First-principles data

Calculations on LiScHf2O6 [R3, rhombohedral] with vdW-DF yield a mean electron effective mass of 1.88 m_e. Calculations on Co4N [Pm-3m] with MS-PBEl yield a net magnetic moment of 1.27 μB/atom. Calculations on Sc2MnNi2 [Immm, orthorhombic] with SCAN (remark: not the ground state) yield a net magnetic moment of 0.79 μB/atom. With r2SCAN, we obtain for Cu2CrSiSe4 [Pmn21] (+3.6% biaxial strain in the (100) plane) a net magnetic moment of 0.50 μB/atom. With r2SCAN, we obtain for CoAgAu5 [R3m, rhombohedral] (collinear AFM, moments changing sign from one (0001) plane to the next) (remark: doubtful) an energy relative to the ferromagnetic start of 43.04 meV per Co atom. Calculations on tetragonal strontium stannate with HSE06 yield a volume of 13.2 Å³/atom. As measured, SrSnO3 (Pnma) has a volume of 13.07 Å³/atom (diffraction). Calculations on LaNaSeSO8 [P3m1, trigonal] with r2SCAN yield a volume of 15.1 Å³/atom. With LDA, we obtain for Ir3B2 [Imma, orthorhombic] (-0.5% [001] uniaxial strain) a density of states within about 0.2 eV of the Fermi level of 0.361 states/eV per atom. With MN12-SX, we obtain for Al2SeSCl2 [Pm, monoclinic] (+2.4% [010] uniaxial strain) a computed smallest direct gap of 4.755 eV, a hole mass (harmonic mean over directions) of 2.011 m_e and a median energy of the optical transitions of 8.887 eV. Calculations on PbBi2ZrO6 [R3, rhombohedral] with HSE06 yield a computed smallest direct gap of 3.564 eV. With OFR2, we obtain for Ru5CoNi2 [I4/mmm, tetragonal] (at a pressure of 4 GPa) a net magnetic moment of 0.22 μB/atom. With PBEsol, we obtain for a two-dimensional crystal of cobalt(II) iodide a density of states within about 0.2 eV of the Fermi level of 0.838 states/eV per atom, a spin polarisation near the Fermi level of 99.35 % and a largest spin moment on one atom of 0.867 μB. With PBEsol, we obtain for MoCu8 [I4/mmm] a lowest optical phonon at the zone centre (negative if imaginary) of -63.63 cm⁻¹. Calculations on magnesium orthogermanate [P-3m1, trigonal] with rigid-ion Morse (force field) yield a volume of 11.4 Å³/atom. Experiment gives Mg2GeO4 (Fd-3m) a volume of 10.01 Å³/atom (diffraction). With revTPSS, we obtain for WTiO4 [I41md, tetragonal] a density of states within about 0.4 eV of the Fermi level of 0.519 states/eV per atom. With HSE06, we obtain for NpPSe [P4/nmm, tetragonal] a volume of 20.9 Å³/atom. With TM, we obtain for ZnCu2Al2Te6 [P1, triclinic] (remark: doubtful: it includes the strain energy of another functional's geometry) a formation energy of -0.17 eV/atom. With CHGNet 0.3.0+D3(BJ) (machine-learned potential), we obtain for Kr [Fm-3m] (at 3 GPa) a volume of 29.7 Å³/atom. With TASK, we obtain for EuNi2In2 [C2/m, monoclinic] a density of states within about 0.2 eV of the Fermi level of 0.928 states/eV per atom, a spin polarisation near the Fermi level of 43.60 % and a largest spin moment on one atom of 6.542 μB. With PET-OMat-S (machine-learned potential), we obtain for CaRhCoP2 [I-4m2, tetragonal] (under biaxial strain of -0.75% in the (100) plane) a volume of 14.9 Å³/atom. With optB88-vdW+U+SOC, we obtain for lanthanum ferrite [Imma, orthorhombic] a largest spin moment on one atom of 4.392 μB and a largest orbital moment on one atom, in size of 0.017 μB. As measured, LaFeO3 (orthorhombic perovskite, Pnma) has an ordered moment of 4.6 μB (for Fe). Calculations on Sr2Mn4SnSi3 [Amm2] with HSEsol yield a density of states within about 0.2 eV of the Fermi level of 0.317 states/eV per atom, a spin polarisation near the Fermi level of 15.51 % and a largest spin moment on one atom of 3.776 μB. Calculations on Ge4Se3Te [Pm, monoclinic] (+1.6% [010] uniaxial strain) with optPBE-vdW yield a hole mass (harmonic mean over directions) of 0.469 m_e, an energy relative to the unstrained cell of 0.777 meV/atom and a uniaxial stress, positive in tension of 0.587 GPa. Calculations on Ga2Al3N5 [I4/mmm, tetragonal] with SevenNet-0 (machine-learned potential) yield a volume of 8.8 Å³/atom.